Computed values

Task: estimate the HSE06 result for monoclinic ZrTi3Pt4In2Sb2 (space group C2).
Answer: computed lowest direct bandgap 1.279 eV and hole eff. mass (directional harmonic avg.) 0.650 m_e

Q: What does r2SCAN+D3(BJ) give for monoclinic Ti2Br3ClI2 (space group Pm) (+3% shear strain between [001] and [010])?
A: The computed lowest direct bandgap is 0.394 eV.

Q: What does r2SCAN+D4 give for SeO2 (space group P42/mbc)?
A: The computed lowest direct bandgap is 4.221 eV.

Task: estimate the HSE12 result for As2SO2 (space group C2).
Answer: computed lowest direct bandgap 4.308 eV

Q: What does WC give for orthorhombic Li2HgGeS2Se2 (space group Fmm2) (+1% biaxial strain in the (001) plane)?
A: The computed lowest direct bandgap is 1.150 eV.

Q: What does mTASK give for triclinic C22H25Br2NO2S2Si (space group P-1)?
A: The computed lowest direct bandgap is 2.180 eV.

Q: What does r2SCANh give for rhombohedral LuBiC3N6 (space group R3) (-2% biaxial strain in the (0001) plane)?
A: The computed lowest direct bandgap is 3.931 eV.

Q: What does HSE06 give for monoclinic Cu4Cd2Ge2SeSTe6 (space group Cm) (-1.5% biaxial strain in the (001) plane)?
A: The computed lowest direct bandgap is 0.810 eV, the elastic strain energy is 5.087 meV/atom and the mean in-plane stress σ∥ (positive = tensile) is -1.894 GPa.

Task: estimate the HSE06@PBE result for a 2D sheet of Hg6TeS3Se2.
Answer: computed lowest direct bandgap 0.945 eV

Task: estimate the HSE06 result for trigonal NiPt3O8 (space group P-3m1) (+1.5% biaxial strain in the (0001) plane).
Answer: computed lowest direct bandgap 2.050 eV

Q: What does evGW@r2SCAN give for MgGaAlSe2TeS (space group P1)?
A: The computed lowest direct bandgap is 3.565 eV.

Q: What does HSE06 give for trigonal ordered Si0.5Ge0.5O2 (space group P-3m1)?
A: The computed lowest direct bandgap is 5.517 eV.

Task: estimate the HSE06 result for orthorhombic InTaO4 (space group Cmcm) (-0.8% biaxial strain in the (001) plane).
Answer: computed lowest direct bandgap 5.044 eV, hole eff. mass (directional harmonic avg.) 1.379 m_e, elastic strain energy 1.068 meV/atom and mean in-plane stress σ∥ (positive = tensile) -1.414 GPa

Q: What does LDA give for monoclinic Se2S (space group P21) (-3.6% biaxial strain in the (001) plane, other dimensions held)?
A: The computed lowest direct bandgap is 1.514 eV.

Q: What does GW (G₀W₀@r2SCAN) give for SrSi2-type BaSi2 (+2.4% biaxial strain in the (001) plane, other dimensions held) (remark: doubtful)?
A: The computed lowest direct bandgap is 0.360 eV.
In experiments on BaSi2 (Pnma), the smallest direct gap is 1.39 eV (film, 500 nm, 295 K, direct absorption edge from photocurrent spectrum).

Q: What does HSE06 give for SrSbS4 (space group P-1) (-1.5% biaxial strain in the (001) plane)?
A: The computed lowest direct bandgap is 1.821 eV.